First-principles data

fcc cobalt, ferromagnetic (001) planes stacked antiferromagnetically | DFT-PBEsol | ρ<sub>calc</sub> 9.925 g/cc | average nearest-neighbor distance 2.407 Å [experimental value: Co (fcc, Fm-3m): density = 8.8 g/cm³ (298 K)]
Ba<sub>2</sub>SnZrO<sub>6</sub> in P4/mmm, tetragonal | DFT-PBE | ρ<sub>calc</sub> 6.460 g/cc | average nearest-neighbor distance 2.275 Å | a 5.939 Å | c 4.231 Å | average distance from the Zr site to its 6 nearest neighbors 2.109 Å
VTeSe in P3m1, trigonal | PBE+D3(BJ) | ρ<sub>calc</sub> 6.725 g/cc | average nearest-neighbor distance 2.543 Å | a 3.443 Å | c 6.192 Å | average distance from the V site to its 6 nearest neighbors 2.580 Å
ordered Ga<sub>0.5</sub>In<sub>1.5</sub>O<sub>3</sub> in R3, rhombohedral | DFT-PBEsol | ρ<sub>calc</sub> 7.092 g/cc | average nearest-neighbor distance 2.050 Å | a 5.393 Å | c 14.23 Å | average distance from the In site to its 6 nearest neighbors 2.193 Å
YSc<sub>2</sub>AlN<sub>4</sub> in I-4m2, tetragonal | DFT-PBE | ρ<sub>calc</sub> 4.599 g/cc | average nearest-neighbor distance 2.191 Å | a 4.590 Å | c 8.973 Å | average distance from the Al site to its 6 nearest neighbors 2.244 Å
ordered CdSe<sub>0.5</sub>Te<sub>0.5</sub> in R-3m, rhombohedral | DFT-PBE | ρ<sub>calc</sub> 6.825 g/cc | average nearest-neighbor distance 2.938 Å | a 4.175 Å | c 20.86 Å | average distance from the Cd site to its 6 nearest neighbors 2.974 Å
LaLuAl<sub>2</sub>O<sub>6</sub> in Pm, monoclinic | DFT-r2SCAN | ρ<sub>calc</sub> 6.369 g/cc | average nearest-neighbor distance 1.939 Å | a 5.879 Å | lattice constant b 3.266 Å | c 6.350 Å | interaxial angle β in the conventional cell 97.33 degrees
IrAgCu<sub>2</sub> in Pmm2, orthorhombic | DFT-PBEsol | ρ<sub>calc</sub> 13.02 g/cc | average nearest-neighbor distance 2.607 Å | a 2.669 Å | lattice constant b 4.278 Å | c 4.771 Å | average distance from the Ir site to its 12 nearest neighbors 2.664 Å
baddeleyite-type titania | DFT-PBE | ρ<sub>calc</sub> 4.437 g/cc | average nearest-neighbor distance 1.910 Å | a 4.854 Å | lattice constant b 4.906 Å | c 5.101 Å | interaxial angle β in the conventional cell 100.2 degrees [experimental value: density = 4.72 g/cm³ (akaogiite)]
brannerite-type zinc metavanadate | DFT-PBEsol | ρ<sub>calc</sub> 4.477 g/cc | average nearest-neighbor distance 1.743 Å | a 9.234 Å | lattice constant b 3.489 Å | c 6.544 Å | interaxial angle β in the conventional cell 112.1 degrees [experimental value: a = 9.245, b = 3.528, c = 6.573 Å (powder XRD, on the paper's own axes); ZnV2O6 (C2): density = 4350 kg/m³]
ordered Ca<sub>0.5</sub>Sr<sub>0.5</sub>SnO<sub>3</sub> in Fm-3m, cubic | DFT-PBEsol | ρ<sub>calc</sub> 5.809 g/cc | average nearest-neighbor distance 2.187 Å | a 8.079 Å | shortest Sn nearest-neighbor distance 2.020 Å
ZnMnS2 in R3m | DFT-PBEsol (remark: not the ground state) | ρ<sub>calc</sub> 3.793 g/cc | average nearest-neighbor distance 2.338 Å | a 3.847 Å | c 18.90 Å | average distance from the Zn site to its 4 nearest neighbors 2.339 Å
VMoCSi in P3m1, trigonal | DFT-PBEsol | ρ<sub>calc</sub> 6.636 g/cc | average nearest-neighbor distance 2.224 Å | a 2.857 Å | c 6.621 Å | average distance from the V site to its 3 nearest neighbors 2.099 Å
fluorite calcium fluoride, -0.5% axial strain in the [001] direction | DFT-PBE | ρ<sub>calc</sub> 3.099 g/cc | average nearest-neighbor distance 2.386 Å | minimum distance from Ca to its nearest neighbors 2.386 Å | first-shell Ca bond distance (max.) 2.386 Å | average Poisson strain 0.106 % [experimental value: unstrained CaF2 (fluorite, Fm-3m): density = 3.2 g/cm³]
ordered InP<sub>0.25</sub>As<sub>0.75</sub> in I2<sub>1</sub>2<sub>1</sub>2<sub>1</sub>, orthorhombic | DFT-PBEsol | ρ<sub>calc</sub> 5.430 g/cc | average nearest-neighbor distance 2.591 Å | a 6.026 Å | lattice constant b 6.027 Å | c 24.09 Å
MgScS2I in I-4m2 | DFT-PBEsol | ρ<sub>calc</sub> 3.294 g/cc | average nearest-neighbor distance 2.548 Å | a 4.230 Å | c 14.67 Å | average distance from the S site to its 3 nearest neighbors 2.443 Å
Pt in Fm-3m | DFT-PBEsol | ρ<sub>calc</sub> 21.52 g/cc | average nearest-neighbor distance 2.771 Å | a 3.919 Å | average distance from the Pt site to its 12 nearest neighbors 2.771 Å [experimental value: density = 21.45 g/cm³ (native platinum), a = 3.923 Å (face-centered cubic)]
ordered Mg<sub>3</sub>Sb<sub>1.5</sub>As<sub>0.5</sub> in R-3m, rhombohedral | DFT-r2SCAN | ρ<sub>calc</sub> 3.549 g/cc | average nearest-neighbor distance 2.735 Å | a 9.061 Å | c 11.57 Å | average distance from the Mg site to its 8 nearest neighbors 3.035 Å
BaGeCO in P3m1 | PBE+D3(BJ) | ρ<sub>calc</sub> 5.584 g/cc | average nearest-neighbor distance 2.094 Å | a 3.527 Å | c 6.567 Å | average distance from the Ba site to its 3 nearest neighbors 2.406 Å
ordered Zr<sub>2</sub>In<sub>0.5</sub>Al<sub>0.5</sub>C in P-6m2, hexagonal | DFT-PBE | ρ<sub>calc</sub> 6.131 g/cc | average nearest-neighbor distance 2.504 Å | a 3.342 Å | c 14.86 Å | average distance from the In site to its 12 nearest neighbors 3.272 Å
LiCd<sub>7</sub> in P-6m2, hexagonal | DFT-PBEsol | ρ<sub>calc</sub> 8.192 g/cc | average nearest-neighbor distance 2.988 Å | a 3.070 Å | c 19.71 Å
SnSeTe in P-6m2, hexagonal | PBE+D3(BJ) | ρ<sub>calc</sub> 6.589 g/cc | average nearest-neighbor distance 2.952 Å | a 3.978 Å | c 11.97 Å | average distance from the Sn site to its 6 nearest neighbors 2.952 Å
PbGe<sub>5</sub>Si<sub>10</sub> in P1, triclinic | DFT-PBEsol | ρ<sub>calc</sub> 4.055 g/cc | average nearest-neighbor distance 2.379 Å | a 6.840 Å | lattice constant b 7.897 Å | c 7.897 Å | average distance from the Pb site to its 4 nearest neighbors 2.588 Å
YScIn<sub>2</sub>N<sub>4</sub> in Imma, orthorhombic, Imma atomic arrangement with 62% mixed pairs | DFT-PBEsol | ρ<sub>calc</sub> 6.896 g/cc | average nearest-neighbor distance 2.308 Å | a 6.648 Å | lattice constant b 9.284 Å | c 6.547 Å